Simulation summary

scandium nickel silicide (ScNi$_2$Si$_2$) in I4/mmm, #139, neutral Si-on-Ni antisite defect (Si$_\text{Ni}$), pure-element reservoirs, 25-atom supercell; PET-OMat-S (machine-learned potential); defect formation enthalpy ΔH$_f$ 1.17 eV
rhodium iridium oxide (RhIrO$_4$) in Cmmm, #65, Fe replacing Rh (Fe$_\text{Rh}$), 1/4 substitution; PBEsol; unit-cell parameter a 6.271 Å; lattice constant b 6.329 Å; cell length c 3.095 Å; average distance from the dopant site to its 6 nearest neighbors 1.901 Å; change in cell volume per atom -2.002 %
WNbS$_3$Te in P3m1, #156, Cl replacing S (Cl$_\text{S}$) (site 2 of 3), 1/12 substitution; r2SCAN+D3(BJ)-ATM (remark: doubtful); D(E) averaged from about 0.4 eV below to about 0.4 eV above E$_F$ 0.583 states/eV per atom
pyrophanite (MnTiO$_3$) in R-3, #148; PBE; max. atomic spin moment m$_s$ 4.315 Bohr magnetons; vs experiment: ordered moment = 4.529 μB (for Mn, 5 K, neutron powder diffraction)
GeSi2N4 in I-42d; PBE (remark: doubtful: it includes the strain energy of another functional's geometry); formation enthalpy -0.58 eV atom⁻¹
zirconium nitride (Zr$_3$N$_4$) in I4$_1$/amd, #141, neutral missing Zr atom (v$_\text{Zr}$) (6-fold site), nitrogen-rich, 28 atoms/cell; PET-OMat-S (machine-learned potential); defect formation enthalpy ΔH$_f$ 6.95 eV
Fe-Co-Pd-Ni compound Fe$_3$CoPdNi in Amm2, #38, (010)-oriented surface, film 5.5 angstroms in thickness; AM05; max. atomic spin moment m$_s$ 3.065 Bohr magnetons
cobalt platinum silicide (Co$_3$PtSi$_4$) in R3, #146, Zn replacing Co (Zn$_\text{Co}$), 1/12 substitution; r²SCAN (remark: doubtful: the average over energy may be far from the value at the Fermi level itself, and can even change the other way); D(E) averaged from about 0.4 eV below to about 0.4 eV above E$_F$ 0.364 states/eV per atom